DFT results

compound, symmetry, system, experiment, theory, remark, result
MoW3Se6Te2, -, "freestanding sheet, uniaxial strain of -1% in the sheet plane, transverse to the shortest primitive vector", -, DFT-PBEsol, -, a-axis lattice constant 6.605 Å; unit-cell parameter b 11.49 Å; average nearest-neighbor distance ⟨d_NN⟩ 2.548 Å; thickness t measured between outermost atomic centres 3.577 Å; shortest W–X distance (X in the first shell) 2.514 Å; maximum distance from W to its first-shell neighbors 2.714 Å
AlTaO4, Cmmm, -, -, PBE0@PBE, -, "computed direct gap E_g,dir 4.486 eV"
PbAgOF, No. 129, -, -, PBE0@PBE, -, "computed direct gap E_g,dir 2.818 eV"
FeCoB, No. 8, -, -, MACE-MPA-0 (machine-learned potential), -, polycrystalline shear modulus in the Voigt-Reuss-Hill approximation 142.1 GPa; Hill-averaged Young's modulus 354.5 GPa
Ga2NP, No. 31, -, -, DFT-PBEsol, -, E_f -0.30 eV atom⁻¹
AuZn2Sn2, Ccc2, +0.75% uniaxial strain along [010], -, DFT-PBE, -, maximum distance from Au to its first-shell neighbors 2.887 Å; average lateral strain -0.284 %
ZrTiO4, No. 119, -, -, rigid-ion Morse (force field), -, cell volume per atom 12.9 Å³/atom
PbZrO3, No. 38, "(001) biaxial strain, ε = -1%", -, DFT-PBE, -, maximum distance from Pb to its first-shell neighbors 2.656 Å; (001) out-of-plane strain 0.946 %
HfZr, No. 187, external pressure of 3 GPa, -, MACE-MPA-0 (machine-learned potential), -, min. optical phonon freq. at Γ (imag. as negative) 63.01 cm-1
TiSi2C2Sn, No. 44, -, -, MACE-MPA-0 (machine-learned potential), -, cell volume per atom 14.9 Å³/atom
V5B2Si T2 phase, -, uniaxial [001] strain of +1%, unstrained V5B2Si (I4/mcm): volume = 11.38 Å³/atom (diffraction), MACE-MPA-0 (machine-learned potential), -, cell volume per atom 11.4 Å³/atom
RuRhAl2, P4/mmm, -, -, DFT-PBEsol, -, cell volume per atom 13.1 Å³/atom
Ga2Ge2Te5, P-3m1, -, -, PET-OMat-S (machine-learned potential), doubtful: it includes the strain energy of another functional's geometry, E_f -0.13 eV atom⁻¹
Pt2MnO4, No. 227, -, -, PBE+U, -, magnetic moment 0.53 μB/atom
InBGaAl2As5, No. 160, -, -, PET-OMAD-S (machine-learned potential), -, E_f -0.12 eV atom⁻¹
Ba2TiSnO6, No. 25, external pressure of 3 GPa, -, DFT-PBE, doubtful, directionally averaged hole effective mass (harmonic mean) 1.108 m₀